{"compound": "La4ZnSb2", "space_group": "I-42d", "method": "r²SCAN+rVV10", "formation energy per atom [eV/atom]": -0.9}
{"compound": "nickel(II) pyrovanadate (Ni2V2O7)", "space_group": "C2/m", "method": "r²SCAN+rVV10", "formation energy per atom [eV/atom]": -2.1}
{"compound": "Ca4GeTe2", "space_group": "I-42d", "method": "r²SCAN+rVV10", "formation energy per atom [eV/atom]": -1.4}
{"compound": "La6MoO12", "space_group": "R-3", "method": "r2SCAN meta-GGA", "formation energy per atom [eV/atom]": -3.5}
{"compound": "Mg6AlO8", "space_group": "Fm-3m", "method": "r2SCAN meta-GGA", "formation energy per atom [eV/atom]": -2.8}
{"compound": "V3AlC2", "space_group": "P63/mmc", "method": "r2SCAN meta-GGA", "formation energy per atom [eV/atom]": -0.6}
{"compound": "ScSiTe", "space_group": "P4/nmm", "method": "r²SCAN+rVV10", "formation energy per atom [eV/atom]": -0.8}
{"compound": "ZrTaC2", "space_group": "I41/amd", "method": "r2SCAN meta-GGA", "formation energy per atom [eV/atom]": -0.9}
{"compound": "LiZn2GaS4", "space_group": "Pmn21", "method": "r²SCAN+rVV10", "formation energy per atom [eV/atom]": -1.1}
{"compound": "La6C2As5H6", "space_group": "R-3m", "method": "r²SCAN+D4", "formation energy per atom [eV/atom]": -1.1}
{"compound": "CuTi36N24", "space_group": "Pmmm", "system": "spin polarization neglected", "method": "r2SCAN meta-GGA", "formation energy per atom [eV/atom]": -1.6}
{"compound": "Sc9Ti2Ta2C11", "space_group": "P1", "method": "r2SCAN meta-GGA", "formation energy per atom [eV/atom]": -0.7}
{"compound": "TiWN4H2", "space_group": "Pm", "method": "r²SCAN+rVV10", "formation energy per atom [eV/atom]": -0.7}
{"compound": "Mg24PN15", "space_group": "R-3", "method": "r²SCANh", "formation energy per atom [eV/atom]": -0.9}
{"compound": "silicon(IV) selenide (SiSe2)", "space_group": "P2/c", "method": "r²SCAN+rVV10", "formation energy per atom [eV/atom]": -0.5, "observed": "SiSe2 (Ibam): formation enthalpy = -180 kJ/mol, or -0.61 eV/atom (298 K, thermochemical tables)"}
{"compound": "B82-Zr2Al", "method": "r2SCAN meta-GGA", "formation energy per atom [eV/atom]": -0.4}
{"compound": "CsPmTe2", "space_group": "R-3m", "method": "r²SCAN+rVV10", "formation energy per atom [eV/atom]": -1.7}
{"compound": "CaMn2As2", "space_group": "P-3m1", "method": "r2SCAN meta-GGA", "formation energy per atom [eV/atom]": -0.9}
{"compound": "ZrNi3Zn9", "space_group": "C2/m", "method": "r2SCAN meta-GGA", "formation energy per atom [eV/atom]": -0.3}
{"compound": "PbCoMnF6", "space_group": "R3", "method": "HSE06 hybrid DFT", "formation energy per atom [eV/atom]": -2.6}
{"compound": "LiSc2Ti2N5", "space_group": "P41", "method": "r2SCAN meta-GGA", "formation energy per atom [eV/atom]": -1.8}
{"compound": "RbCaAs", "space_group": "P4/nmm", "method": "HSE06+D3", "formation energy per atom [eV/atom]": -1.0}
{"compound": "KSrSb", "space_group": "F-43m", "method": "r²SCAN+rVV10", "formation energy per atom [eV/atom]": -0.9}
{"compound": "Sc3Mg12Si", "space_group": "P21/m", "method": "r2SCAN meta-GGA", "formation energy per atom [eV/atom]": -0.1}
{"compound": "Zn2Ti3Ta2O13", "space_group": "P-1", "method": "r2SCAN meta-GGA", "formation energy per atom [eV/atom]": -2.9}
{"compound": "ZrSb2", "space_group": "P4/nmm", "method": "r²SCAN+rVV10", "formation energy per atom [eV/atom]": -0.5}
{"compound": "Na8Au2Te5Cl30", "space_group": "P-1", "method": "r2SCAN meta-GGA", "formation energy per atom [eV/atom]": -1.2}
{"compound": "KHf8C2N8", "space_group": "P2/m", "method": "r2SCAN meta-GGA", "formation energy per atom [eV/atom]": -1.6}
{"compound": "NaNb2O5", "space_group": "Cmcm", "method": "r2SCAN meta-GGA", "formation energy per atom [eV/atom]": -2.7}
{"compound": "copper(II) metaborate (CuB2O4)", "space_group": "Pccn", "method": "r2SCAN meta-GGA", "formation energy per atom [eV/atom]": -2.0}
{"compound": "Cu27Pb2Sn24Sb4", "space_group": "C2/m", "method": "r2SCAN meta-GGA", "formation energy per atom [eV/atom]": 0.0}
{"compound": "NaBi12AlTe21", "space_group": "P3", "method": "r²SCAN+rVV10", "formation energy per atom [eV/atom]": -0.3}